DFT results

[DFT-r2SCAN] cadmium sulphide (CdS) (Cm), selenium dopant on a sulfur site (site 4 of 6), 1 in 24: a-axis lattice constant = 7.216 Å, b lattice parameter = 4.166 Å, lattice constant c = 20.52 Å, ⟨d⟩ from the doped site to its 4 NNs = 2.628 Å, relative change in volume per atom = 0.552 %
[PBEsol+D3(BJ)] In₅GaN₆ (P2), tin dopant on an indium site (site 2 of 3), 1 in 10: calculated E_LUMO − E_HOMO = 0.000 eV
[DFT-HSE06] lead dioxide (PbO₂) (Pnnm), (100) surface plane, 12.5 Å film: calculated bandgap = 0.88 eV [expt.: bulk PbO2 (β, P42/mnm): optical gap = 1.7 eV]
[DFT-r2SCAN] Co₂Pt₂Ni₅ (C2/m): magnetic moment per atom = 0.94 μB/atom
[DFT-r2SCAN] Y2PtTe (R3m), (11-20) surface, 8.3 Å film: density of states within about 0.2 eV of the Fermi energy = 0.362 states/eV per atom
[DFT-PBEsol] Zn₂Mo₃O₈ (P6₃mc), gold dopant on a molybdenum site, 1 in 6 (remark: doubtful: the cells may differ in a second way, such as a distortion that only some of them made, so their differences needn't come from the stated change): ΔE_sub = 6.40 eV
[r²SCAN+rVV10] La₄N₂O₃ (C2/m), (010) surface plane, 7.3 Å film: conduction band minimum below the vacuum level = 1.46 eV
[MVS] PtNi₃Si₄ (P2₁/m), (010) surface plane, 8.5 Å film: density of states within about 0.2 eV of the Fermi energy = 0.303 states/eV per atom
[DFT-r2SCAN] ZrTi2TaN (P4/mmm): volume per atom = 15.6 Å^3/atom
[DFT-r2SCAN] LaAu₃Al₃, (100)-oriented slab, about 9 Å thick (on the ordered crystal's own axes): calculated bandgap = 0.00 eV
[optPBE-vdW] BaPt₄Si₄ (I4/m), (100) surface plane, 12.7 Å film: density of states within about 0.2 eV of the Fermi energy = 0.387 states/eV per atom
[r²SCAN-L] V₂FePt₆ (P6̄2m) (remark: not the ground state): density of states within about 0.4 eV of the Fermi energy = 0.828 states/eV per atom, spin polarization around the Fermi energy = -6.39 %, largest single-site spin moment (m_max) = 2.930 μB
[DFT-r2SCAN] Hf₂ZnN (R3̄m): a-axis lattice constant = 3.214 Å, lattice constant c = 20.62 Å, ρ = 11.78 g/cm3, average nearest-neighbour interatomic distance = 2.396 Å, min. internuclear distance = 2.239 Å
[MS-PBEl] Fr2MgS2 (Ibam): electron effective mass = 0.27 m₀
[DFT-r2SCAN] Cd₆SSe₂Te₃ (Cm), mercury dopant on a cadmium site (site 5 of 6), 1 in 18: ΔE_sub = 1.11 eV
[DFT-PBEsol] RuPt₂CuAl₂ (P4̄m2), neutral aluminum-site vacancy (site 2 of 2), 24-atom cell: density of states within about 0.4 eV of the Fermi energy = 0.822 states/eV per atom
[TASK] Hf₃Zr₂S₅Se₅ (Cm), nanosheet, 2 layers: conduction band minimum below the vacuum level = 4.79 eV
[DFT-PBEsol] Ta₂NbSb (P4₂/mmc): density of states within about 0.4 eV of the Fermi energy = 0.571 states/eV per atom
[PBEsol+U] copper(II) hexafluorozirconate (CuZrF₆) (C2/m), (001) surface plane, 12.4 Å film: conduction band minimum below the vacuum level = 6.65 eV
[DFT (LDA)] MnNi₂ (I4₁/amd), (001) surface plane, 16.2 Å film: density of states within about 0.2 eV of the Fermi energy = 1.085 states/eV per atom, spin polarization around the Fermi energy = 38.10 %, largest single-site spin moment (m_max) = 3.543 μB
[BEEF-vdW] Pt₅AgZn₆ (Cmmm): density of states within about 0.4 eV of the Fermi energy = 0.227 states/eV per atom
[r²SCAN+D3(BJ)] GeAsSe (C2/m), nanosheet, 3 layers: conduction band minimum below the vacuum level = 4.20 eV
[r²SCAN+D3(BJ)] MgIn₉Ga₂ (P4/mmm): density of states within about 0.4 eV of the Fermi energy = 0.381 states/eV per atom
[DFT-HSE06] bismuth(III) sulfide (Bi₂S₃) (P1̄), neutral sulfur-site vacancy (6-fold site), 30-atom cell: calculated largest energy gap near the Fermi level = 0.241 eV, calculated E_LUMO − E_HOMO = 0.135 eV [expt.: undoped Bi2S3 (Pnma): band gap = 1.29 eV (powder, diffuse reflectance)]
[AM05] NaLi₂Lu₃Rh₃Sb₃ (Imm2) (remark: doubtful: it includes the strain energy of another functional's geometry): formation energy from the elements = -0.71 eV atom⁻¹
[PET-OMAD-S (machine-learned potential)] AgCuIn₂Se₄ (I4̄2m), (100) surface plane, 14.8 Å film: surface energy σ = 0.77 J/m2
[PET-OMAD-S+D3(BJ) (machine-learned potential)] In3Ga4P7 (R3m): elastic stiffness constant C44 = 30.67 GPa, polycrystalline Poisson's ratio ν (Hill average) = 0.297, calculated Vickers hardness (empirical relation) = 5.405 GPa
[DFT-r2SCAN] Cd₄AsSe₂I (I4̄): volume per atom = 31.2 Å^3/atom
[MVS] HfAuN (Pmmn), (010) surface plane, 10.1 Å film (remark: doubtful): density of states within about 0.2 eV of the Fermi energy = 0.282 states/eV per atom
[DFT (LDA)] RhPt3 (P4/mmm), (110) surface, 3.9 Å film: calculated bandgap = 0.00 eV
[DFT-PBEsol] ordered CoIn₀.₂Al₀.₈ (P4/mmm), (110) surface plane, 8.0 Å film: surface energy σ = 2.19 J/m2
[DFT-HSE06] Y₂HfP₃ (I4/mmm), neutral hafnium-site vacancy, 30-atom cell, from the pure elements (remark: doubtful: it includes the strain energy of another functional's geometry): E_f = 3.57 eV